We ran PBEsol on Au<sub>2</sub>CdMnCl<sub>6</sub> (gold cadmium manganese chloride) [R3] and found that its total magnetic moment per atom is 0.50 μB/atom.

When Au2Bi (Fd-3m) is measured, the volume is 20.87 Å³/atom (diffraction). We ran SevenNet-0 (machine-learned potential) on Au2Bi [P63/mmc] and found that its volume per atom is 22.6 Å3/atom.

When AlWN<sub>2</sub> (aluminum tungsten nitride) [Imm2] (lattice fixed to that of VWN<sub>2</sub>) is calculated with AM05, the calculated band gap is 0.00 eV.

In experiments on unstrained SiC (hexagonal, P63mc), the band gap is 3.26 eV. We ran PBEsol on 14H-SiC [P3m1] (ε<sub>biax</sub> = +1% in the (0001) plane) and found that its calculated band gap is 1.66 eV.

When K<sub>4</sub>InTaCl<sub>12</sub> (potassium indium tantalum chloride) [R-3m] (ε<sub>biax</sub> = -1.5% in the (0001) plane) is calculated with PET-OMAD-S+D3(BJ) (machine-learned potential), the volume per atom is 25.2 Å3/atom.

When HfPtS<sub>4</sub> (hafnium platinum sulfide) [P2/m] is calculated with r2SCAN+D3(BJ), the formation enthalpy is -1.11 eV atom⁻¹.

We ran PET-MAD-S 1.6 (machine-learned potential) on NaInS<sub>2</sub> (sodium indium sulfide) [R-3m] (ε<sub>biax</sub> = +3% in the (0001) plane) and found that its total energy per atom referenced to zero strain is 14.66 meV per atom and its avg. in-plane stress (+ = tension) is 3.587 GPa.

We ran MEAM (force field) on hcp Mg [P6<sub>3</sub>/mmc] (ε<sub>biax</sub> = -2.4% in the (11-20) plane) and found that its lowest ω<sub>opt</sub>(Γ) (< 0 if imaginary) is 141.0 cm^-1.

We ran LDA on ordered AlTe<sub>0.5</sub>Se<sub>0.5</sub> [R3m] and found that its formation enthalpy is -0.51 eV atom⁻¹.

We ran PBEsol on ordered Ta<sub>0.25</sub>Nb<sub>0.75</sub>O<sub>2</sub> [C2/m] (at a pressure of 10 GPa) and found that its mean density of states in a window of roughly ±0.4 eV centred on E<sub>F</sub> is 0.422 states/eV per atom.

When Al8Te2Se3S3 [P3m1] (on the lattice of Ga8Te2Se3S3) is calculated with PBE+D3(BJ), the lowest ω<sub>opt</sub>(Γ) (< 0 if imaginary) is 18.58 cm^-1.

In the lab, unstrained ZnSe (wurtzite, P63mc) shows a = 4.003, c = 6.54 Å and a density of 5.26 g/cm³ (300 K). We ran PBEsol on wurtzite ZnSe [P6<sub>3</sub>mc] (uniaxial strain ∥ [0001]: +1%) and found that its lattice parameter a is 3.964 Å, its length of lattice vector c is 6.595 Å, its density ρ is 5.342 g cm⁻³, its mean distance to the closest neighbouring atom is 2.440 Å, its shortest center-to-vertex distance in the Se coordination polyhedron is 2.440 Å and its distance from selenium to the furthest atom in its first coordination sphere is 2.452 Å.

When PbCaZrHfO6 [F-43m] is calculated with PBEsol, the conduction-band effective mass is 0.37 m_e.

When ordered Sn<sub>0.5</sub>Ge<sub>0.5</sub> [F-43m] (at a pressure of 4.5 GPa) is calculated with PBE (remark: without LO-TO splitting), the highest Γ-point phonon frequency is 243 cm^-1.

When Sr<sub>4</sub>GeSeTe<sub>4</sub> [R3m] is calculated with MACE-MPA-0 (machine-learned potential), the formation enthalpy is -1.42 eV atom⁻¹.

When NbTiV<sub>2</sub>Si<sub>4</sub> (niobium titanium vanadium silicide) [Pmmm] is calculated with PBEsol, the distance from niobium to the furthest atom in its first coordination sphere is 2.901 Å.

Experiment gives MgZn2 (P63/mmc) a volume of 16.23 Å³/atom (diffraction). When C15 MgZn<sub>2</sub> [Fd-3m] is calculated with rVV10, the volume per atom is 16.9 Å3/atom.

We ran EAM (force field) on intermetallic Fe<sub>8</sub>Co<sub>5</sub>Pd<sub>3</sub> [Cmm2] (ε<sub>biax</sub> = -1.5% in the (001) plane) (remark: doubtful: it relaxed to a cell whose proportions differ from the given one's by over 8%) and found that its total energy per atom referenced to zero strain is 5.905 meV per atom and its avg. in-plane stress (+ = tension) is -5.445 GPa.

We ran RPBE on InAlGa2N3P [Pm] and found that its calculated band gap is 0.00 eV.

When SnPbSSe [Pm] is calculated with B3PW91, the calculated minimum direct band gap is 1.770 eV.

We ran revPBE on Co<sub>2</sub>CS [Pmn2<sub>1</sub>] (remark: doubtful: it includes the strain energy of another functional's geometry) and found that its formation enthalpy is 0.18 eV atom⁻¹.

When B1 InN (lattice fixed to that of ScN) is calculated with PET-MAD-S 1.6 (machine-learned potential), the Voigt–Reuss–Hill shear modulus is 153.0 GPa, the Young's modulus E in the Hill approximation is 396.9 GPa, the C11 is 524.9 GPa, the C12 is 227.0 GPa, the C44 is 155.7 GPa and the Poisson's ratio (Hill) is 0.297.

When 3R-CaGe<sub>2</sub> is calculated with r²SCAN, the volume per atom is 24.0 Å3/atom.

When ZrTiSi2 [Pmmm] is calculated with PBE, the mean density of states in a window of roughly ±0.2 eV centred on E<sub>F</sub> is 0.532 states/eV per atom.